Simulation summary

## Bi2 In1 Sb1 Te6 (Cm, #8)
PET-OMat-S+D3(BJ) (machine-learned potential) results
frequency of the lowest Γ-point optical mode (negative values denote imaginary frequencies): 33.93 cm-1

## NaHF2 (sodium hydrogen fluoride) (I4/mcm, #140), neutral V_Na defect, 32-atom cell
TPSS results
total spin moment per cell: 1 Bohr magnetons
maximum atom-resolved spin moment: 0.087 Bohr magnetons

## ordered Hf0.5Ti0.5C (R-3m, #166), Ta_Ti defect, 1 in 7
DFT (LDA) results
DOS within ~0.4 eV of E_F: 0.169 states/eV per atom

## AlBN2, substitutional zinc on the boron site in a sheet, 1 in 8
DFT (LDA) results
remark: doubtful
substitution energy: 3.75 eV

## Ag-Cd compound Ag3Cd (Pnnm, #58), (100) facet, 10.0 Å film
DFT-PBEsol results
DOS within ~0.2 eV of E_F: 0.393 states/eV per atom

## rocksalt cadmium(II) sulfide, Au_Cd defect, 1 in 16
mBJ results
calculated largest energy gap near the Fermi level: 0.491 eV
calculated E_LUMO − E_HOMO: 0.397 eV
experiment: undoped CdS (wurtzite, P63mc): band gap = 2.45 eV

## rhombohedral Bi2Se3 (R-3m), sheet, 2 layers
PBE+D3 results
calculated electronic band gap: 0.56 eV
experiment: Bi2Se3 (tetradymite-type layered, R-3m): optical gap = 0.82 eV (few layers, film, 2 layers, optical absorption)

## As1 Br1 W1 (P63mc, #186)
rev-vdW-DF2 results
formation enthalpy: -0.09 eV/atom